First-principles data

Calculations on Pb substituting for Tl in Li2Tl in Cmcm (1 in 12) with r2SCAN yield a lattice parameter along the a axis of 4.729 Å, a cell parameter along the b axis of 10.11 Å, a lattice constant c of 4.773 Å, an average bond length at the dopant site (14 nearest neighbors) of 3.118 Å and a volumetric strain based on volume per atom of 0.351 %.
When CdTe (F-43m) is measured, the density is 5.85 g/cm³ (300 K). Calculations on CdTe in Pbca, no. 61 with HSE06 yield a lattice parameter along the a axis of 7.928 Å, a cell parameter along the b axis of 9.296 Å, a lattice constant c of 8.091 Å, a mass density of 5.347 g/cm^3, a mean nearest-neighbour distance of 2.821 Å and a minimum atomic pair distance r_min of 2.821 Å.
With r2SCAN, we obtain for SnY4PTe2 in P2/m, no. 10 a lattice parameter along the a axis of 7.421 Å, a cell parameter along the b axis of 4.266 Å and a lattice constant c of 7.517 Å.
Calculations on Gd-site Lu in TaGdO4 in P2/c, no. 13 (1 in 4) with PBEsol yield a lattice parameter along the a axis of 5.122 Å, a cell parameter along the b axis of 5.449 Å, a lattice constant c of 5.305 Å, an average bond length at the dopant site (8 nearest neighbors) of 2.341 Å and a volumetric strain based on volume per atom of -1.418 %.
With r2SCAN, we obtain for Zn-site Cd in wurtzite-stannite ZnAg2GeS4 (1 in 4) a lattice parameter along the a axis of 7.525 Å, a cell parameter along the b axis of 7.097 Å, a lattice constant c of 6.540 Å, an average bond length at the dopant site (4 nearest neighbors) of 2.542 Å and a volumetric strain based on volume per atom of 1.691 %.
Calculations on IrRu2O6 in P-3m1, no. 164 with r2SCAN yield a lattice parameter along the a axis of 3.445 Å, a lattice constant c of 8.263 Å, a mass density of 9.587 g/cm^3, a mean nearest-neighbour distance of 2.070 Å and a minimum atomic pair distance r_min of 2.058 Å.
Calculations on Bi substituting for Sn (4-fold site) in CaSn2S4 in Ama2 (6.25% Bi) with r2SCAN yield a lattice parameter along the a axis of 9.483 Å, a cell parameter along the b axis of 10.03 Å, a lattice constant c of 7.688 Å, an average bond length at the dopant site (4 nearest neighbors) of 2.685 Å and a volumetric strain based on volume per atom of 2.656 %.
With PBEsol, we obtain for Zr2CoPt3Si4 in P-4m2 a lattice parameter along the a axis of 3.792 Å and a lattice constant c of 10.61 Å.
With r2SCAN, we obtain for Cd7S4Se3 in R3 a lattice parameter along the a axis of 10.40 Å and a lattice constant c of 9.636 Å.
With HSE06, we obtain for RhCs4O4 in C2/m, no. 12 a lattice parameter along the a axis of 10.51 Å, a cell parameter along the b axis of 6.715 Å and a lattice constant c of 6.821 Å.
In experiments on Ga2Te5 (tetragonal, I4/m), the density is 5.85 g/cm³ (single crystal, directly measured density). With r2SCAN+D3(BJ), we obtain for Ga2Te5 in C2/m a lattice parameter along the a axis of 13.36 Å, a cell parameter along the b axis of 4.176 Å, a lattice constant c of 9.937 Å, a mass density of 5.764 g/cm^3, a mean nearest-neighbour distance of 2.664 Å and a conventional unit-cell parameter β of 126.1 °.
With r2SCAN, we obtain for Y-site Ta (next to 3 As, 2 Bi and 1 Se) in BiY4As2Se in P2/m, no. 10 (1 in 16) a lattice parameter along the a axis of 7.221 Å, a cell parameter along the b axis of 4.149 Å, a lattice constant c of 7.311 Å, an average bond length at the dopant site (6 nearest neighbors) of 2.894 Å and a volumetric strain based on volume per atom of -1.711 %.
With HSE06+D3, we obtain for Bi4Sb2Se4Te5 in Cm, no. 8 a lattice parameter along the a axis of 20.62 Å, a cell parameter along the b axis of 4.231 Å, a lattice constant c of 14.01 Å, a mass density of 7.111 g/cm^3, a mean nearest-neighbour distance of 2.907 Å and a conventional unit-cell parameter β of 129.0 °.
With PBEsol, we obtain for P substituting for O (2-fold site) in K3DyV2O8 in P-3m1 (12.5% P) (remark: not the ground state) a lattice parameter along the a axis of 5.891 Å, a lattice constant c of 8.558 Å, a mean distance between the dopant and the closest atom of 2.209 Å and a volumetric strain based on volume per atom of 13.56 %.
Calculations on S-site I (next to 2 Sn and 1 Zr) in Sn3ZrS4Se4 in C2/m, no. 12 (1 in 8) with r2SCAN yield a lattice parameter along the a axis of 13.12 Å, a cell parameter along the b axis of 7.593 Å, a lattice constant c of 7.730 Å, an average bond length at the dopant site (3 nearest neighbors) of 3.037 Å and a volumetric strain based on volume per atom of 3.315 %.
Calculations on Nb-site Y in NbS in P3m1, no. 156 (1 in 18) with r2SCAN yield a lattice parameter along the a axis of 3.319 Å, a lattice constant c of 3.329 Å, an average bond length at the dopant site (6 nearest neighbors) of 2.611 Å and a volumetric strain based on volume per atom of 1.835 %.
Calculations on Cu2CaAs2 in P-3m1, no. 164 with r2SCAN yield a lattice parameter along the a axis of 3.966 Å, a lattice constant c of 7.013 Å, a mass density of 5.511 g/cm^3, a mean nearest-neighbour distance of 2.512 Å and a minimum atomic pair distance r_min of 2.396 Å.
With r2SCAN, we obtain for vanadium-site Al in VSrSi2O7 in P21/m, no. 11 (1 in 4) a lattice parameter along the a axis of 5.275 Å, a cell parameter along the b axis of 6.998 Å, a lattice constant c of 7.769 Å, a mean distance between the dopant and the closest atom of 1.712 Å and a volumetric strain based on volume per atom of -1.260 %.
With r2SCAN, we obtain for Ag substituting for Al (next to 8 Al and 4 Ti) in TiAl2 in I41/amd (1 in 16) a lattice parameter along the a axis of 3.950 Å, a lattice constant c of 24.28 Å, an average bond length at the dopant site (12 nearest neighbors) of 2.824 Å and a volumetric strain based on volume per atom of 0.511 %.
With r2SCAN, we obtain for Ba3ScTa2O9 in P-3m1 a lattice parameter along the a axis of 5.814 Å and a lattice constant c of 7.124 Å.
Calculations on Cu-site Pd (site 1 of 2) in luzonite Cu3AsS4 (1 in 15) with r2SCAN yield a lattice parameter along the a axis of 5.300 Å, a lattice constant c of 10.39 Å, an average bond length at the dopant site (4 nearest neighbors) of 2.368 Å and a volumetric strain based on volume per atom of 0.690 %.
With PBEsol, we obtain for AlGa3La3 in P-1, no. 2 a lattice parameter along the a axis of 4.604 Å, a cell parameter along the b axis of 5.956 Å and a lattice constant c of 13.75 Å.
Calculations on SnPb2S3 in Imm2, no. 44 with HSE06 yield a lattice parameter along the a axis of 4.168 Å, a cell parameter along the b axis of 17.77 Å, a lattice constant c of 4.246 Å, a mass density of 6.647 g/cm^3, a mean nearest-neighbour distance of 2.861 Å and a minimum atomic pair distance r_min of 2.729 Å.
With r2SCAN, we obtain for Cs2Te3 in Immm, no. 71 a lattice parameter along the a axis of 4.456 Å, a cell parameter along the b axis of 8.918 Å and a lattice constant c of 11.18 Å.
Calculations on Zr-site Y in GaPtZr4 in I422, no. 97 (1 in 16) with r2SCAN yield a lattice parameter along the a axis of 6.722 Å, a lattice constant c of 5.463 Å, an average bond length at the dopant site (15 nearest neighbors) of 3.318 Å and a volumetric strain based on volume per atom of 1.445 %.
Measurements on CuUSb2 (P4/nmm) find c = 9.64 Å. With PBEsol, we obtain for CuUSb2 in P4/nmm, no. 129 a lattice parameter along the a axis of 4.294 Å, a lattice constant c of 9.299 Å, a mass density of 10.56 g/cm^3, a mean nearest-neighbour distance of 2.867 Å and a minimum atomic pair distance r_min of 2.658 Å.
Calculations on Sc2GaN3 in Imm2, no. 44 with HSE06 (remark: doubtful: a label or description may not fit the structure that was computed) yield a lattice parameter along the a axis of 5.814 Å and a lattice constant c of 3.356 Å.
Calculations on ZnSnCdO3 in P21/m, no. 11 with HSE06 yield a lattice parameter along the a axis of 5.251 Å, a cell parameter along the b axis of 4.225 Å, a lattice constant c of 7.672 Å, a mass density of 6.722 g/cm^3, a mean nearest-neighbour distance of 2.053 Å and a conventional unit-cell parameter β of 90.20 °.
Calculations on Br-site S in VSnInBr6 in P312, no. 149 (1 in 18) with r2SCAN yield a lattice parameter along the a axis of 7.099 Å, a lattice constant c of 6.715 Å, a mean distance between the dopant and the closest atom of 2.190 Å and a volumetric strain based on volume per atom of -2.826 %.
Calculations on Ni-site Pb in delta-Ni2Al3 in P-3m1, no. 164 (1 in 12) with PBEsol yield a lattice parameter along the a axis of 4.069 Å, a lattice constant c of 4.934 Å, an average bond length at the dopant site (11 nearest neighbors) of 2.775 Å and a volumetric strain based on volume per atom of 4.926 %.
With r2SCAN, we obtain for C substituting for N (next to 3 Hf, 2 N and 3 Ti) in HfZrTiN3 in P-6m2 (1 in 24) a lattice parameter along the a axis of 3.099 Å, a lattice constant c of 16.04 Å, an average bond length at the dopant site (8 nearest neighbors) of 2.316 Å and a volumetric strain based on volume per atom of 0.305 %.
With r2SCAN, we obtain for Zr3Hf3CN3 in P1, no. 1 a lattice parameter along the a axis of 3.279 Å, a cell parameter along the b axis of 5.586 Å and a lattice constant c of 8.112 Å.